First-principles data

hexagonal Cd3B2Pb3C2 (space group P-6m2) was studied in PET-OMAD-S (machine-learned potential), where its bulk modulus equals 71 GPa.

trigonal PtSi2C2Sn (space group P3m1) was studied in rev-vdW-DF2, where its volume equals 14 Å³/atom.

monoclinic ordered Mg0.5Zn0.5O (space group Cm) (under uniaxial strain of -1.5% in the [100] direction) was studied in GGA-PBE, where its lattice constant a equals 11.69 Å, its lattice constant b equals 3.319 Å, its lattice constant c equals 5.679 Å, its density equals 4.140 g/cm³, its mean distance to the nearest neighbour equals 1.986 Å and its shortest distance from O to its first shell of neighbours equals 1.978 Å.

WMoS4 (space group P-6m2) was studied in optB88-vdW, where its calculated smallest direct gap equals 1.550 eV. As measured, WMoS4 (alloy, P63/mmc) has a smallest direct gap of 1.85 eV (photoluminescence).

Within PBE+D3(BJ), Bi5SbSe4Te5 (space group Cm) (+2.4% biaxial strain in the (001) plane) is found to have a lattice constant a of 22.65 Å, a lattice constant b of 4.363 Å, a lattice constant c of 10.79 Å, a density of 7.443 g/cm³, a mean distance to the nearest neighbour of 2.977 Å and a shortest distance from Sb to its first shell of neighbours of 2.994 Å.

Within GGA-PBE, AlNb (space group P4/mmm) (on the lattice of AlMn) is found to have an elastic constant C33 of 418.0 GPa, an elastic constant C44 of 217.5 GPa, a Poisson's ratio (Hill average) of 0.367, a longitudinal speed of sound in a polycrystal of 7.855 km/s, a transverse speed of sound in a polycrystal of 3.597 km/s and an elastic Debye temperature of 510.4 K.

Within PBE0@PBE, rhombohedral PbAl2SnO6 (space group R3) is found to have a calculated band gap of 3.2 eV.

A sheet of Ge2Sc2S5 was studied in GGA-PBEsol, where its energy of formation equals -1.2 eV/atom.

antifluorite Be2Si was studied in GGA-PBEsol, where its volume equals 12 Å³/atom.

Within r²SCAN, a sheet of NiCl2 (biaxial strain ε_∥ = -1.2%) is found to have a calculated band gap of 2.3 eV.

Within non-SCC DFTB (tight binding), alpha-cristobalite SiO2 (+2% uniaxial deformation along [001], cell otherwise fixed) is found to have an energy relative to the unstrained cell of 0.677 meV/atom and a uniaxial stress, positive in tension of 0.812 GPa.

Within PET-MAD-S 1.6 (machine-learned potential), tetragonal Ta2Nb2CuAgAl10 (space group I4/mmm) (ε_biax = +1% in the (001) plane) is found to have a volume of 16 Å³/atom.